[r2SCAN] TbCo2B2 in I4/mmm, #139: mean phonon frequency (Tb) = 112 cm-1, mean phonon frequency (Co) = 273 cm-1, mean phonon frequency (B) = 530 cm-1
[r2SCAN] CaHf(SO4)3 in R3c, #161: rms displacement along one axis at 0 K (Ca) = 0.049 Å, rms displacement along one axis at 0 K (Hf) = 0.030 Å, rms displacement along one axis at 0 K (S) = 0.044 Å, rms displacement along one axis at 0 K (O) = 0.072 Å
[r2SCAN with spin–orbit coupling] defect chalcopyrite HgGa2S4, holes: Seebeck coefficient at 900 K (doping 1e+18 per cm³) = 816 μV/K, Seebeck coefficient at 900 K (doping 1e+19 per cm³) = 617 μV/K, Seebeck coefficient at 900 K (doping 1e+20 per cm³) = 419 μV/K, Seebeck coefficient at 900 K (doping 1e+21 per cm³) = 223 μV/K
[r2SCAN] Cu2SiS3 in Cmc21, #36: rms displacement along one axis at 0 K (Cu) = 0.052 Å, rms displacement along one axis at 0 K (Si) = 0.048 Å, rms displacement along one axis at 0 K (S) = 0.049 Å
[r2SCAN with spin–orbit coupling] Ba3Sb2O in Pbam, #55, holes (remark: The undoped crystal's own electrons and holes change the coefficient by 10 μV/K or more up to 10¹⁸ per cm³ at 600 K and up to 10¹⁹ at 900 K, and the second set's often at heavier doping and lower temperature too. Those values, of which some even have their sign reversed, hang on the gap, and on giving electrons and holes the same relaxation time. r2SCAN usually makes a gap too narrow. HSE06 gives these bands a gap of 0.90 eV): Seebeck coefficient at 300 K (doping 1e+18 per cm³) = 538 μV/K, Seebeck coefficient at 300 K (doping 1e+19 per cm³) = 344 μV/K, Seebeck coefficient at 300 K (doping 1e+20 per cm³) = 173 μV/K, Seebeck coefficient at 300 K (doping 1e+21 per cm³) = 40 μV/K
[r2SCAN] epsilon-Fe3Ge: rms displacement at 298 K (Fe, c) = 0.080 Å, rms displacement at 298 K (Fe, perpendicular to c) = 0.079 Å, rms displacement at 298 K (Ge, c) = 0.078 Å, rms displacement at 298 K (Ge, perpendicular to c) = 0.071 Å
[r2SCAN+U and HSE06] NiCoMnF6 in P42nm, #102: highest polar longitudinal frequency = 530 cm-1
[PBEsol with spin–orbit coupling] ZrTe3 in P21/m: phonon-limited resistivity at 300 K = 40.0 μΩ cm; vs experiment: resistivity = 200 μΩ cm (single crystal, 300 K, four-probe)
[r2SCAN with spin–orbit coupling] ScInSe2 in R-3m, holes (remark: The undoped crystal's own electrons and holes change the coefficient by 10 μV/K or more up to 10¹⁹ per cm³ at 600 K and up to 10¹⁹ at 900 K, and the second set's often at heavier doping and lower temperature too. Those values hang on the gap, and on giving electrons and holes the same relaxation time. r2SCAN usually makes a gap too narrow. HSE06 gives these bands a gap of 0.44 eV): highest power factor over relaxation time (300 K) = 2.5 ×10¹⁰ W/(m K² s), highest power factor over relaxation time (600 K) = 6.4 ×10¹⁰ W/(m K² s), highest power factor over relaxation time (900 K) = 11 ×10¹⁰ W/(m K² s)
[r2SCAN] LaSbO4 in C2/c, at 600 K: cubic forces at classical thermal displacements percent of harmonic = 20, four phonon percent of heat carrying phonons scattering = 7, tunnelling percent of conductivity = 13
[r2SCAN] CaSeO3 in Pnma, #62, at a temperature of 300 K: frequency below which heat is carried (50%) = 69 cm-1, frequency below which heat is carried (90%) = 176 cm-1
[r2SCAN] AgPdF3 in P21/m, at 300 K: cubic forces at classical thermal displacements percent of harmonic = 22, four phonon percent of heat carrying phonons scattering = 20, tunnelling percent of conductivity = 17
[r2SCAN+rVV10] Cs3TaS4 in Pnma, #62: rms displacement along one axis at 298 K (Cs) = 0.179 Å, rms displacement along one axis at 298 K (Ta) = 0.135 Å, rms displacement along one axis at 298 K (S) = 0.171 Å
[r2SCAN] MgMnHfSe4 in Imma, #74: rms displacement at 298 K (Mg, a) = 0.125 Å, rms displacement at 298 K (Mg, b) = 0.109 Å, rms displacement at 298 K (Mg, c) = 0.114 Å, rms displacement at 298 K (Mn, a) = 0.124 Å, rms displacement at 298 K (Mn, b) = 0.127 Å, rms displacement at 298 K (Mn, c) = 0.154 Å
[HSE06 with spin–orbit coupling] Ca2Mg2As2O in I4/mmm, #139, negative charge carriers (e⁻): highest power factor over relaxation time (300 K) = 3.3 ×10¹⁰ W/(m K² s), highest power factor over relaxation time (600 K) = 9.0 ×10¹⁰ W/(m K² s), highest power factor over relaxation time (900 K) = 16 ×10¹⁰ W/(m K² s)
[r2SCAN+rVV10] TlAgThCl6 in P-31c, #163 (remark: has imaginary modes; without LO-TO splitting): top optical phonon = 293 cm-1